Simulation summary

Within r2SCAN, Ge3O8Ti (C2/m) is found to have an average volume per atom of 10 A^3/atom.
Cs3La3Te5S (Cm) was studied in PBEsol, where its average volume per atom equals 40 A^3/atom.
CoMo4Nb (Cmm2) was studied in SevenNet-l3i5 (machine-learned potential), where its average volume per atom equals 15 A^3/atom.
Within PET-MAD-S 1.6 (machine-learned potential), ScAlCO (P63mc) (+1.6% uniaxial strain along [1-100]) is found to have an average volume per atom of 12 A^3/atom. Measurements on unstrained ScAlCO (R-3m) find a volume of 11.55 Å³/atom (293 K, diffraction).
Within r2SCAN+D3(BJ)-ATM, CsCl-type RuV (biaxially strained by +2% in the (110) plane) is found to have an average volume per atom of 13 A^3/atom. In the lab, unstrained RuV (Pm-3m) shows a volume of 13.50 Å³/atom (diffraction).
Within PBEsol, La2SSeH2 (P-3m1) is found to have an average volume per atom of 18 A^3/atom.
Within LDA, PbSSnTe (C2/m) is found to have an average volume per atom of 28 A^3/atom.
NaSSeTl (I212121) was studied in PET-OMAD-S (machine-learned potential), where its average volume per atom equals 30 A^3/atom.